Simulation summary

compound, symmetry, case, method, remark, result, experimental value
hcp Al, P63/mmc, "(0001) surface, 11.7 Å film", MS2, doubtful, density of states within about 0.2 eV of the Fermi energy 0.408 states/eV per atom, -
AlN, Fm-3m, -, DFT (r2SCAN), -, mean atomic volume 8.2 A^3/atom, AlN (P63mc): volume 10.43 Å³/atom (diffraction)
Al2Ti, "Cmmm, No. 65", "neutral titanium antisite on the aluminum site (Ti_Al) (site 1 of 3), 36-atom supercell", LAK, -, density of states within about 0.4 eV of the Fermi energy 0.512 states/eV per atom, -
ReW2(001) surface, "Fmmm, No. 69", film thickness 6.6 Å, DFT (PBE), doubtful: it includes the strain energy of another functional's geometry, surface energy γ 3.31 J/m^2, -
Sn4Ge3Si5, Cm, "neutral Ge-on-Si antisite (site 2 of 5), 36-atom cell, from the pure elements", DFT (LDA), doubtful: it includes the strain energy of another functional's geometry, formation energy -0.17 eV, -
BaSiN2, "Cmce, No. 64", -, GLLB-SC, -, calculated direct band gap 5.613 eV, "optical gap 4.1 eV (roughly, at an unstated temperature)"
P2Se3 (diphosphorus triselenide), "P21/c, No. 14", "free-standing 2D crystal, 2-layer", PBE+D4, -, conduction band minimum below the vacuum level 3.68 eV, -
scheelite-type PWO(001) surface, "I41/a, No. 88", film thickness 8.9 Å, PBE0@PBE, -, calculated bandgap 4.98 eV, bulk PbWO4 (I41/a): optical gap 4.2 eV (room-temperature reflectance maximum)
AlSb (aluminum antimonide), "I-4m2, No. 119", "(100) face, film thickness 5.5 Å", DFT (PBE), -, calculated bandgap 0.00 eV, "bulk AlSb (zincblende, F-43m): band gap 1.58 eV (300 K)"
ReSnS4, "P-6m2, No. 187", -, DFT (r2SCAN), -, density of states within about 0.4 eV of the Fermi energy 0.309 states/eV per atom, -
W2VSi6(001) surface, "Immm, No. 71", film thickness 9.5 Å, DFT (r2SCAN), doubtful: it includes the strain energy of another functional's geometry, surface energy γ 2.97 J/m^2, -
Sn2GeC3Si4, "Cm, No. 8", -, DFT (r2SCAN), -, mean atomic volume 16.4 A^3/atom, -
rutile magnesium fluoride, -, "gold dopant on a magnesium site (Au_Mg), 1 out of 8", PBE+D3(BJ), -, total magnetic moment per cell 1 μB; largest local magnetic moment (spin contribution) 0.667 μB, -
Zr4HfN5, "I4/m, No. 87", "carbon dopant on a nitrogen site (C_N) (next to 2 Hf and 4 Zr), 1 out of 20", PW91, doubtful: it includes the strain energy of another functional's geometry, substitutional energy 1.64 eV, -
InScO3, "P63/mmc, No. 194", "neutral vacancy on the scandium sublattice (V_Sc), 30-atom supercell", DFT (PBEsol), -, total magnetic moment per cell 2.999 μB; largest local magnetic moment (spin contribution) 0.412 μB, -
Al2GaIn2P5, "Cm, No. 8", "neutral indium interstitial (In_i), 30-atom simulation cell, with respect to the elemental phases", PBE+D3, doubtful: it includes the strain energy of another functional's geometry, formation energy 3.78 eV, -
wurtzite GaN, P63mc, "(10-10) surface, 8.4 Å film", HSE06@PBE, -, E_vac − E_VBM 6.52 eV, GaN (P63mc): ionisation energy 7.5 eV (p-type; sum of electron affinity and band gap)
Ag2Na, "Fd-3m, No. 227", "neutral oxygen interstitial defect (O_i), supercell of 24 atoms, under silver-rich conditions", MACE-MPA-0 (machine-learned potential), -, formation energy -1.05 eV, -
NaH (sodium hydride), "Fm-3m, No. 225", -, PBE0@PBE, -, calculated bandgap 5.56 eV, -
In2Au, -, "film, in (111) orientation,, thickness ≈ 11 Å, Al substituted for the outermost In", DFT (PBEsol), -, density of states within about 0.2 eV of the Fermi energy 0.393 states/eV per atom, -
Si5Ge3, "P1, No. 1", "neutral vacancy on the silicon sublattice (V_Si) (site 2 of 5), supercell of 32 atoms, under germanium-rich conditions", DFT (PBEsol), -, formation energy 3.01 eV, -
beta-silicon nitride(0001) surface, -, film thickness 4.4 Å, DFT (PBEsol), -, conduction band minimum below the vacuum level 4.59 eV, Si3N4 (amorphous): electron affinity 2.1 eV
Ag3Al4, I4/mmm, "Cd substituting for Al (next to 4 Ag and 8 Al), 1 in 20", DFT (r2SCAN), -, density of states within about 0.4 eV of the Fermi energy 0.291 states/eV per atom, -
Pb2Pd(101) surface, "I4/mcm, No. 140", film thickness 4.4 Å, DFT (PBEsol), -, surface energy γ 0.65 J/m^2, -